Computed values

1. Mn2Hf(10-10) surface (space group P63/mmc, #194): r²SCAN (remark: on the Mn side of (10−10), with the saddle 0.25 eV below the gas) barrier to splitting gaseous NH3 in r2SCAN 0.00 eV
2. monoclinic Y2O3(20-1) surface (space group C2/m, #12): band alignment in G0W0 (on r²SCAN's bands) ionisation energy by G0W0 at the most stable face 7.79 eV, electron affinity by G0W0 1.52 eV [experiment: Y2O3 (Ia-3): electron affinity 1.84 eV]
3. ScSi2 (space group I41/amd, #141): r²SCAN volume 17 Å³ per atom [experiment: ScSi2 (P6/mmm): volume 15.02 Å³/atom (diffraction)]
4. InSbSe (space group Pnma, #62): rev-vdW-DF2 formation energy -0.3 eV per atom
5. CaTm2Ge4O12 (space group P4/nbm): HSE (remark: 4f moments left out) net magnetic moment 0.0 μB per atom
6. EuCaN2 (space group C2/m, #12): r²SCAN+rVV10 formation energy -1.0 eV per atom
7. NaGaGeSe4 (space group I-4): r²SCAN+rVV10 volume 27 Å³ per atom
8. V8Ca7LiO16 (space group C2/m, #12): r²SCAN calculated band gap 0.0 eV
9. ε-TaN(10-11) surface (space group P-62m, #189): r²SCAN+rVV10 surface energy 2.9 J/m²
10. VHf4O8 (space group C2/m, #12): r²SCAN+U+rVV10 volume 13 Å³ per atom
11. Y2FeCrO6 (space group P21/c), (001) surface: r²SCAN+U surface energy 1.6 J/m²
12. HgSb2 (space group P-3m1): r²SCAN+rVV10 elongation of the equilibrium shape 1, flatness of the equilibrium shape 1.07, share of the equilibrium shape on its main form of face 37 %, mean surface energy of the equilibrium shape 0.45 J/m², formation energy of a 5 nm particle 0.142 eV per atom, sphericity of the equilibrium shape 0.96
13. AlAgNa2P2 (space group Ibam, #72): r²SCAN+rVV10 binding energy of a hydrogen-like donor 16.3 meV, orbital radius of a hydrogen-like donor 33.3 Å, static permittivity that screens a point charge 13.3
14. Ru3CoLu2(01-15) surface (space group R-3m, #166): r²SCAN work function 3.8 eV
15. Be4CdTe5(100) surface (space group I-4, #82): r²SCAN surface energy 0.5 J/m²
16. stetindite (CeSiO4): HSE net magnetic moment 0.0 μB per atom